Simulation summary

NbWS2Se2 (space group P-6m2) was studied in PBE+D3(BJ), where its formation enthalpy equals -0.86 eV/atom.
Within PET-OMAD-S (machine-learned potential), substitutional indium on the zinc site (InZn) (site 1 of 2) in MgZnO2 (space group Ama2) (1 in 8) is found to have a substitutional energy of 1.14 eV.
In experiments on bulk AlAs (F-43m), the smallest direct gap is 3.02 eV (298 K, at zone centre). the wurtzite aluminum arsenide(10-10) surface (space group P6_3mc) (6.9 Å film) was studied in revPBE, where its computed direct gap Eg,dir equals 1.818 eV.
the CoNiCuAl3(010) surface (space group Amm2) (8.2 Å film) was studied in GGA-PBEsol, where its work function equals 4.74 eV.
Within r²SCAN, Zn3SeTe2 (space group Cm) (remark: doubtful: it includes the strain energy of another functional's geometry) is found to have a formation enthalpy of -0.64 eV/atom.
Within GGA-PBEsol, Fe2CoNi (space group P4/mmm) is found to have an atomic volume of 11.0 Å³/atom.
The (11-20) surface of MgCdS2 (space group P3m1) (8.2 Å film) was studied in HSE, where its conduction band minimum below the vacuum level equals 3.51 eV.
NaLiTa2O6 (space group R3) was studied in SevenNet-l3i5 (machine-learned potential), where its C44 equals 58.29 GPa, its polycrystalline Poisson's ratio ν (Hill average) equals 0.241, its speed of sound (longitudinal, polycrystalline) equals 5.250 km s⁻¹, its polycrystalline shear wave velocity equals 3.068 km s⁻¹ and its Debye temperature ΘD from the average sound velocity equals 446.2 K.
the In4AlAs2Sb3(11-20) surface (space group R3m) (6.8 Å film) was studied in r²SCAN, where its IP equals 5.00 eV.
In4AlAs5 (space group R3m) was studied in PET-MAD-S 1.6 (machine-learned potential), where its C44 equals 23.63 GPa, its polycrystalline Poisson's ratio ν (Hill average) equals 0.300 and its theoretical Vickers hardness (Hv, empirical model) equals 4.067 GPa.
Within GGA-PBE, Fe3NiB2 (space group Fmm2) is found to have a density of electronic states g(E) within roughly 0.2 eV on either side of the Fermi level of 0.669 states/eV per atom, a spin polarization ratio near the Fermi energy of -13.37 % and a maximum local spin moment of 1.934 μ_B.
Within r²SCAN+D3(BJ), a nanosheet of aluminum monoselenide (space group C2/m) (3 layers) is found to have a cleaving energy of 0.24 J/m².
Within GGA-PBE, Sc3GaN4 (space group Pm-3m) (remark: doubtful: it includes the strain energy of another functional's geometry) is found to have an enthalpy of mixing ΔH_mix from the Fm-3m end members ScN and GaN of 55.67 meV atom⁻¹.
Within RPBE, the (110) surface of CrAu4 (space group I4/m) (4.6 Å film) is found to have a density of electronic states g(E) within roughly 0.2 eV on either side of the Fermi level of 0.434 states/eV per atom, a spin polarization ratio near the Fermi energy of 37.12 % and a maximum local spin moment of 3.839 μ_B.
Within WC, the FeB-type lanthanum monosilicide(010) surface (10.0 Å film) is found to have a work function of 2.65 eV.
In experiments on YTaO4 (C2/c), b = 10.931 Å (powder X-ray diffraction, on the paper's own axes). In experiments on YTaO4 (phase not stated), the density is 7.5 g/cm³ (Nb-activated phosphor). Within GGA-PBE, M-yttrium tantalate (space group C2/c) is found to have an a-axis lattice constant of 7.008 angstrom, a length of lattice vector b of 11.05 angstrom, a cell parameter along the c axis of 5.087 angstrom, a theoretical density of 7.399 g cm⁻³, an average nearest-neighbor distance of 1.977 angstrom and a ∠(a, c) of the conventional cell of 130.5 degrees.